formula	symmetry	system	lab value	theory	remark	result
Cr2Te3	R-3	+3.6% uniaxial strain along [0001]	-	DFT-LDA	-	mean lateral strain ε_lat -1.074 %
TiWRu2	P4/mmm	-3% biaxial strain in the (001) plane	-	r2SCAN meta-GGA	-	density of electronic states g(E) within roughly 0.2 eV on either side of the Fermi level 0.624 states/eV per atom; Fermi-surface average of vF 5.338 10⁵ m/s; mean in-plane stress σ∥ (positive = tensile) -11.82 GPa
Al3InP4	P-43m	+1% biaxial strain in the (001) plane, other dimensions held	-	SevenNet-l3i5 (machine-learned potential)	without LO-TO splitting	highest optical phonon frequency at Γ 383 cm-1
Na6ZnSn2	C2/m	-	a = 10.077, b = 5.473, c = 9.316 Å (single crystal, 293 K, single-crystal X-ray diffraction, on the paper's own axes)	r2SCAN meta-GGA	-	lattice parameter a 10.00 Å; length of lattice vector b 5.442 Å; c lattice constant 9.287 Å; ρ 2.925 g cm⁻³; nearest-neighbor distance averaged over all atoms 2.963 Å; lattice angle β of the conventional cell 98.00 degrees
SrNbAsO6	P312	-	-	DFT (PBE)	-	lowest zone-center optical phonon frequency (negative if imaginary) 43.08 cm-1; average electronic part of the relative permittivity 4.103; long-wavelength refractive index n∞ averaged over polarisation directions 2.026; ne − no -0.376
rock salt PbTe	-	+1.2% uniaxial strain along [001]	unstrained PbTe (Fm-3m): volume 33.90 Å³/atom (diffraction)	GFN1-xTB (tight binding)	-	cell volume per atom 31 Å^3/atom
AlAs	-	-	band gap 2.2 eV (zinc blende, 300 K)	GW (G0W0@PBE)	-	computed Eg 2.1 eV
Ca4PBiO	I4mm	+1% biaxial strain in the (100) plane	-	DFT (PBE)	without LO-TO splitting	highest optical phonon frequency at Γ 360 cm-1
CaBi2O6	P42/mnm	-	-	MACE-MPA-0 (machine-learned potential)	-	lowest zone-center optical phonon frequency (negative if imaginary) 62.10 cm-1
Hf2SiN4	Pm	-	-	PET-OMAD-S (machine-learned potential)	-	lowest zone-center optical phonon frequency (negative if imaginary) -66.09 cm-1
Sn2Ge3Si7	Cm	-	-	DFT-LDA	-	heat of formation 0.1 eV per atom
Hg3S2Te	P3m1	-	-	DFT (PBE)	-	cell volume per atom 30 Å^3/atom
Pb2Cd3ZnSe6	P4/mmm	-	-	DFT-LDA	-	density of electronic states g(E) within roughly 0.4 eV on either side of the Fermi level 0.240 states/eV per atom
BiSbSe3	-	2D form	-	WC	-	E_vac − E_VBM 5.7 eV
rutile MgF2	-	-0.8% biaxial strain in the (001) plane	unstrained MgF2 (rutile, P42/mnm): electronic permittivity 1.91	DFT (PBE)	-	lowest zone-center optical phonon frequency (negative if imaginary) 80.82 cm-1; average electronic part of the relative permittivity 1.974
PbHfO3	P4mm	-	-	DFT (PBE)	-	ρ 9.924 g cm⁻³; nearest-neighbor distance averaged over all atoms 2.155 Å; lattice parameter a 4.146 Å; c lattice constant 4.221 Å; minimum Pb–neighbor distance d_min 2.603 Å
PrFeS3	Pm-3m	-	-	DFT (PBEsol)	-	cell volume per atom 18 Å^3/atom
Sr3Mg3N4	P2/m	-	-	PET-OMat-S (machine-learned potential)	-	shear modulus (VRH average) 34.59 GPa; isotropic Young's modulus in the Voigt–Reuss–Hill (VRH) scheme 88.42 GPa; Voigt-Reuss-Hill Poisson ratio ν_VRH 0.278; vL (polycrystal) 5.682 km s⁻¹; transverse elastic wave velocity in the polycrystal 3.150 km s⁻¹; θD^el 393.8 K
B2 LiMg	-	at 1.5 GPa	-	PET-OMAD-S (machine-learned potential)	-	cell volume per atom 19 Å^3/atom
NiAs-type TiAs	P63/mmc	+1.6% biaxial strain in the (0001) plane	-	DFT (PBEsol)	-	lowest zone-center optical phonon frequency (negative if imaginary) 188.9 cm-1
RbYCr2O6	P4/mmm	-	-	DFT (PBEsol)	-	total magnetic moment per atom 0.4 μ_B/atom
Ag2PdSn	Pm	+1.6% uniaxial strain along [100], other dimensions held	-	DFT (PBEsol)	-	density of electronic states g(E) within roughly 0.2 eV on either side of the Fermi level 0.360 states/eV per atom; strain-induced change in total energy 2.016 meV per atom; uniaxial stress (tension positive) 2.293 GPa
Ga4InN5	R-3m	-	-	r2SCAN meta-GGA	-	heat of formation -0.1 eV per atom
ZrNiCu	P-62m	-	-	PET-OMAD-S (machine-learned potential)	-	cell volume per atom 14 Å^3/atom